A 2D form of BP was studied in HSE06@PBE, where its theoretical smallest valence-to-conduction band gap at the same k-point equals 1.357 eV.

ordered SrZr0.5Ti0.5O3 (P4/mmm) was studied in PBE0, where its theoretical smallest valence-to-conduction band gap at the same k-point equals 4.623 eV.

Within HSE06, MgInAlO4 (R3m) (pressure: 4.5 GPa) is found to have a theoretical smallest valence-to-conduction band gap at the same k-point of 4.458 eV.

GaAl2N3 (Immm) (+1.6% uniaxial deformation along [100], cell otherwise fixed) was studied in HSE06@PBE, where its theoretical smallest valence-to-conduction band gap at the same k-point equals 4.046 eV. Experimentally, GaAl2N3 (alloy, P63mc) has a band gap of 4.87 eV (film, optical transmittance and reflectance).

Within HSE06@PBE, Ga3P2As (P3m1) (+1.6% biaxial (0001) strain at constant perpendicular cell length) is found to have a theoretical smallest valence-to-conduction band gap at the same k-point of 1.851 eV.

baddeleyite-type TiO2 (P21/c) (-1.5% biaxial (010) strain at constant perpendicular cell length) was studied in HSE03, where its theoretical smallest valence-to-conduction band gap at the same k-point equals 3.441 eV. Experimentally, unstrained TiO2 (anatase, I41/amd) has a smallest direct gap of 3.98 eV (experiment quoted from earlier work).

ordered Mg0.75Zn0.25O (R-3m) (+1% uniaxial deformation along [0001], cell otherwise fixed) was studied in r2SCAN, where its theoretical smallest valence-to-conduction band gap at the same k-point equals 3.742 eV.

CaSc2Si2O8 (P-3c1) (-2.4% biaxial (0001) strain at constant perpendicular cell length) was studied in PBE, where its theoretical smallest valence-to-conduction band gap at the same k-point equals 4.916 eV.